Calculated properties

According to r²SCAN, orthorhombic Fe6SiB2 (Immm, orthorhombic) has an average volume per atom of 10.0 A^3/atom. According to r²SCAN, tetragonal Pd3P (I-4, tetragonal) has an average volume per atom of 14.3 A^3/atom. When Pd3P (Pnma) is measured, the volume is 14.35 Å³/atom (diffraction). According to r²SCAN, orthorhombic Sr2AlSi3 (Imm2, orthorhombic) has an average volume per atom of 23.4 A^3/atom. At the r2SCAN+rVV10 level, orthorhombic NbSe5 (Cmcm, orthorhombic) shows an average volume per atom of 25.0 A^3/atom. At the r²SCAN level, tetragonal Zn3BeS4 (I-42m, tetragonal) shows an average volume per atom of 18.1 A^3/atom. According to HSE, orthorhombic CuInSeS (I2_12_12_1, orthorhombic) has an average volume per atom of 23.1 A^3/atom. According to r²SCAN, Y3GaN (Pm-3m) has an average volume per atom of 21.2 A^3/atom. At the r²SCAN level, hexagonal K6CoS4 (P6_3mc, hexagonal) shows an average volume per atom of 28.6 A^3/atom.